Simulation summary

We ran r²SCAN on ScZn6Zr2 [P6/mmm] and found that its electronic DOS in a window of about ±0.2 eV centered on the Fermi energy is 0.613 states/eV per atom.
When 4H-copper [P63/mmc] is calculated with HSE, the electronic DOS in a window of about ±0.2 eV centered on the Fermi energy is 0.232 states/eV per atom and the total energy with respect to the face-centered cubic phase is 5.93 meV per atom.
When Ca2Sb [P4/nmm] is calculated with r2SCAN+SOC, the electronic DOS in a window of about ±0.2 eV centered on the Fermi energy is 0.971 states/eV per atom.
When CLa2 [P-3m1] (on the lattice of Y2C) is calculated with r²SCAN, the electronic DOS in a window of about ±0.2 eV centered on the Fermi energy is 0.416 states/eV per atom, the ⟨vF⟩ is 2.961 10⁵ m/s, the free-carrier plasma energy averaged over all directions is 2.156 eV, the basal-plane Drude plasma energy ħω_p is 2.018 eV, the intraband plasma energy for polarisation parallel to the c axis is 2.409 eV and the direction-averaged ρλ is 45.62 10⁻¹⁶ Ω m².
When TaW5 [Cmmm] (at 1.5 GPa) is calculated with r²SCAN, the electronic DOS in a window of about ±0.2 eV centered on the Fermi energy is 0.341 states/eV per atom.
When Fe2IrZn [P4/mmm] is calculated with WC, the electronic DOS in a window of about ±0.2 eV centered on the Fermi energy is 0.661 states/eV per atom, the ⟨vF⟩ is 3.916 10⁵ m/s, the spin polarisation of the electronic states near the Fermi level is -20.41 % and the maximum local spin moment is 2.728 μ_B.
We ran WC on half-Heusler BiErPt (+1% biaxial strain in the (001) plane) (remark: doubtful: the run may have ended in a false, metastable or unconverged electronic or spin state) and found that its electronic DOS in a window of about ±0.2 eV centered on the Fermi energy is 6.088 states/eV per atom, its ⟨vF⟩ is 0.376 10⁵ m/s, its spin polarisation of the electronic states near the Fermi level is -94.33 % and its maximum local spin moment is 2.567 μ_B.
We ran HSE on MnNb2 [I4/mmm] and found that its electronic DOS in a window of about ±0.2 eV centered on the Fermi energy is 0.363 states/eV per atom, its ⟨vF⟩ is 6.978 10⁵ m/s, its arithmetic mean of the Voigt and Reuss shear moduli is 101.8 GPa, its Hill-averaged Young's modulus is 263.8 GPa, its C11 is 378.7 GPa and its C12 is 136.4 GPa.
We ran HISS on B2 VRu [Pm-3m] (-3% biaxial strain in the (111) plane) and found that its electronic DOS in a window of about ±0.2 eV centered on the Fermi energy is 0.847 states/eV per atom, its ⟨vF⟩ is 5.334 10⁵ m/s, its energy relative to the unstrained structure is 7.891 meV per atom and its ⟨σ∥⟩ (tension positive) is -10.49 GPa.
When Co3TaTi4 [P4/mmm] (+1.6% uniaxial strain along [110]) is calculated with TM, the electronic DOS in a window of about ±0.2 eV centered on the Fermi energy is 1.012 states/eV per atom and the uniaxial stress σ (positive in tension) is 2.622 GPa.
We ran OFR2 on CoMnRuSn [Pmmm] and found that its electronic DOS in a window of about ±0.2 eV centered on the Fermi energy is 0.619 states/eV per atom, its ⟨vF⟩ is 2.058 10⁵ m/s, its spin polarisation of the electronic states near the Fermi level is 59.57 % and its maximum local spin moment is 3.367 μ_B.
We ran DFT-LDA on Al2CTe [P-4m2] and found that its electronic DOS in a window of about ±0.2 eV centered on the Fermi energy is 0.193 states/eV per atom and its ⟨vF⟩ is 4.479 10⁵ m/s.
When Al2CuMo [Pmmm] (on the lattice of MoPt2Cu) is calculated with HISS, the electronic DOS in a window of about ±0.2 eV centered on the Fermi energy is 0.365 states/eV per atom and the ⟨vF⟩ is 6.375 10⁵ m/s.
We ran rVV10 on C2Ca2La [R-3m] (on the lattice of Ca2LaN2) and found that its electronic DOS in a window of about ±0.2 eV centered on the Fermi energy is 1.523 states/eV per atom.
When Ag3Ga [Pm-3m] is calculated with MS2, the electronic DOS in a window of about ±0.2 eV centered on the Fermi energy is 0.314 states/eV per atom and the ⟨vF⟩ is 11.21 10⁵ m/s.
We ran GGA-PBEsol on RhCu [P4/mmm] and found that its electronic DOS in a window of about ±0.2 eV centered on the Fermi energy is 1.611 states/eV per atom, its ⟨vF⟩ is 3.002 10⁵ m/s, its spin polarisation of the electronic states near the Fermi level is -12.47 %, its maximum local spin moment is 0.335 μ_B, its free-carrier plasma energy averaged over all directions is 6.748 eV and its basal-plane Drude plasma energy ħω_p is 7.169 eV.
We ran r2SCAN+rVV10 on SnTe (tin monotelluride) [Pnma] (-2% biaxial strain in the (100) plane) and found that its electronic DOS in a window of about ±0.2 eV centered on the Fermi energy is 0.032 states/eV per atom, its energy relative to the unstrained structure is 6.286 meV per atom and its ⟨σ∥⟩ (tension positive) is -1.538 GPa.
We ran LDA+SOC on Pb2FeNbO6 [P4/mmm] and found that its electronic DOS in a window of about ±0.2 eV centered on the Fermi energy is 0.330 states/eV per atom, its maximum local spin moment is 2.879 μ_B and its magnitude of the largest atomic orbital magnetic moment is 0.066 μ_B. Measurements on PbFe0.5Nb0.5O3 (alloy, rhombohedral perovskite, R3) find an ordered moment of 2.55 μB (polycrystal, for Fe, 4.2 K, neutron diffraction).
When LaTiAlGe2 [I-4m2] is calculated with HSE (remark: doubtful: the average over energy may be far from the value at the Fermi level itself, and can even change the other way), the electronic DOS in a window of about ±0.2 eV centered on the Fermi energy is 0.401 states/eV per atom.
We ran BLYP on Mo7Ti [P4/mmm] and found that its electronic DOS in a window of about ±0.2 eV centered on the Fermi energy is 0.548 states/eV per atom.
We ran GGA-PBEsol on Au3Ni [I4/mmm] and found that its electronic DOS in a window of about ±0.2 eV centered on the Fermi energy is 0.566 states/eV per atom, its free-carrier plasma energy averaged over all directions is 6.230 eV, its basal-plane Drude plasma energy ħω_p is 6.231 eV, its intraband plasma energy for polarisation parallel to the c axis is 6.228 eV, its direction-averaged ρλ is 8.927 10⁻¹⁶ Ω m² and its ρλ perpendicular to the c-axis is 8.993 10⁻¹⁶ Ω m².
When N4NbSc3 [Cmmm] is calculated with HSE, the electronic DOS in a window of about ±0.2 eV centered on the Fermi energy is 0.184 states/eV per atom.
We ran TPSS on Ti2InAl3 [Cmmm] and found that its electronic DOS in a window of about ±0.2 eV centered on the Fermi energy is 0.457 states/eV per atom.
We ran GGA-PBEsol on F6MnV [R-3] and found that its electronic DOS in a window of about ±0.2 eV centered on the Fermi energy is 0.840 states/eV per atom, its spin polarisation of the electronic states near the Fermi level is 100 %, its arithmetic mean of the Voigt and Reuss shear moduli is 25.68 GPa, its Hill-averaged Young's modulus is 54.99 GPa, its C11 is 46.91 GPa and its C12 is -11.66 GPa.
We ran DFT-LDA on TiVC [P4/nmm] and found that its electronic DOS in a window of about ±0.2 eV centered on the Fermi energy is 0.806 states/eV per atom.
When CaCuLa2Sr [P4/mmm] is calculated with HSE, the electronic DOS in a window of about ±0.2 eV centered on the Fermi energy is 1.416 states/eV per atom.
When AgTi4 [I4/mmm] is calculated with HSE, the electronic DOS in a window of about ±0.2 eV centered on the Fermi energy is 0.847 states/eV per atom.
When Al4PtRh3 [Pmmm] (at 1.5 GPa) is calculated with HSE, the electronic DOS in a window of about ±0.2 eV centered on the Fermi energy is 0.177 states/eV per atom.
We ran GGA-PBEsol on BaCu3O4 [Cmmm] (+3% biaxial strain in the (010) plane, other dimensions held) and found that its electronic DOS in a window of about ±0.2 eV centered on the Fermi energy is 0.338 states/eV per atom, its spin polarisation of the electronic states near the Fermi level is 1.76 %, its maximum local spin moment is 0.219 μ_B, its energy relative to the unstrained structure is 15.47 meV per atom and its ⟨σ∥⟩ (tension positive) is 5.247 GPa.
We ran r²SCAN on Rh (metallic rhodium) [P63/mmc] (-1% biaxial strain in the (0001) plane) and found that its electronic DOS in a window of about ±0.2 eV centered on the Fermi energy is 1.403 states/eV per atom, its ⟨vF⟩ is 4.419 10⁵ m/s, its free-carrier plasma energy averaged over all directions is 8.527 eV, its basal-plane Drude plasma energy ħω_p is 8.450 eV, its intraband plasma energy for polarisation parallel to the c axis is 8.679 eV and its direction-averaged ρλ is 3.917 10⁻¹⁶ Ω m². Experimentally, Rh (Fm-3m) has a product of resistivity and mean free path of 4.5 10⁻¹⁶ Ω m² (film, by Fuchs' model, Fuchs-Sondheimer fit of resistivity against thickness). Experimentally, unstrained Rh (Fm-3m) has a plasma energy of 4.16 eV (from infrared Drude fit, optical) and a plasma energy of 5.19 eV (from infrared Drude fit, optical).
We ran GGA-PBEsol on Mg2Pt [I4/mcm] (remark: doubtful) and found that its electronic DOS in a window of about ±0.2 eV centered on the Fermi energy is 0.238 states/eV per atom.
When GeSbTe3 [P21/m] (at 2 GPa) is calculated with MVS (remark: doubtful), the electronic DOS in a window of about ±0.2 eV centered on the Fermi energy is 0.469 states/eV per atom.